Pt-In compound Pt3In [I4/mmm, no. 139] by PET-OMat-S (machine-learned potential) => atomic volume 16.7 Å^3/atom [experimental value: Pt3In (Pm-3m): volume = 15.86 Å³/atom (diffraction)]
CaMoS4 [I41/a] by r2SCAN meta-GGA => E_form -1.05 eV/atom
cadmium germanium diarsenide (CdGeAs2) [I-42d, no. 122], cell parameters taken from CdGeP2 by r2SCAN meta-GGA => c33 117.8 GPa, c44 40.57 GPa, Poisson's ratio (Voigt–Reuss–Hill average) 0.370, polycrystalline longitudinal sound velocity 4.810 km s⁻¹, transverse sound velocity v_t of the polycrystalline aggregate 2.186 km s⁻¹, Debye temperature Θ_D from the average sound velocity 260.0 K [experimental value: unstrained CdGeAs2 (I-42d): C33 = 86.6 GPa (single crystal), C44 = 43.2 GPa (single crystal), Poisson's ratio = 0.32, longitudinal speed of sound = 3.78 km/s; unstrained CdGeAs2 (chalcopyrite, I-42d): Debye temperature = 241 K (calorimetric, 0 K value, low-temperature specific heat)]
Li2PbO3 [Cmc21], on the lattice of Li2GeO3 by HSE06@PBE => calculated direct gap E_g,dir 2.368 eV
TlHF2 [R-3m, no. 166] by DFT-LDA (remark: without LO-TO splitting) => highest-frequency Γ mode without LO–TO splitting 1638 1/cm
Mg-Zn-Al compound Mg2ZnAl [Amm2, no. 38] by DFT (PBEsol) => lowest ω_opt(Γ) (< 0 if imaginary) 101.1 1/cm
scandium sesquitelluride (Sc2Te3) [Fddd, no. 70], [100]–[001] shear strain: +3.6% by GAM => strain energy 2.389 meV/atom, shear component of the stress tensor 0.663 GPa
Ta-Nb-Mn compound TaNbMn [Imma, no. 74], spin-polarized, FM by mBEEF => magnetic moment per atom 0.36 μB per atom